Simulation summary

LDA predicts that 3R-molybdenum disulfide (under biaxial strain of +1.5% in the (0001) plane) has a lowest optical phonon at the zone centre (negative if imaginary) of 288.5 cm⁻¹.

PBE gives MnFe2Ru2Ni7 (No. 47) a density of states within about 0.4 eV of the Fermi level of 1.238 states/eV per atom, a spin polarisation near the Fermi level of -0.99 % and a largest spin moment on one atom of 2.765 μB.

PBE predicts that CuIn (No. 123) (P4/mmm symmetry prior to optimization) has a lattice constant a of 3.121 Å, a lattice constant c of 3.659 Å, a density of 8.307 g/cm³, a mean distance to the nearest neighbour of 2.867 Å and a shortest distance from Cu to another atom of 2.867 Å.

Experiment gives unstrained ZrC (Fm-3m) a shear modulus of 173 GPa (298 K), a Young's modulus of 400 GPa (ceramic, typical value) and a C11 of 470 GPa (roughly, at room temperature, from phonon dispersion curves). Experiment gives unstrained ZrC (cubic, Fm-3m) a C12 of 98.7 GPa (single crystal, 298 K) and a Poisson's ratio of 0.19. Experiment gives unstrained ZrC (rock salt, Fm-3m) a C44 of 159.3 GPa (single crystal). SevenNet-0 (machine-learned potential) predicts that zirconium carbide (No. 225) (at the lattice parameters of ZrN) has a shear modulus (Hill average) of 171.9 GPa, a Young's modulus (Hill average) of 438.5 GPa, an elastic constant C11 of 702.1 GPa, an elastic constant C12 of 137.7 GPa, an elastic constant C44 of 121.9 GPa and a Poisson's ratio (Hill average) of 0.276.

When Ni (Fm-3m) is measured, the ordered moment is 0.62 μB (for Ni, neutron scattering). RPBE gives nickel (No. 225) a density of states within about 0.2 eV of the Fermi level of 1.732 states/eV per atom, a mean Fermi velocity of 2.742 10⁵ m/s, a spin polarisation near the Fermi level of -80.07 % and a largest spin moment on one atom of 0.680 μB.

LDA gives Ti5RuAlC3 (No. 160) a volume of 12 Å³/atom.

PBE+D3(BJ) gives ZrHfS3Se (P3m1) a volume of 22 Å³/atom.

SevenNet-0 (machine-learned potential) predicts that HfTa3C4 (Pm-3m) (remark: without LO-TO splitting) has a highest zone-center phonon of 591 cm-1.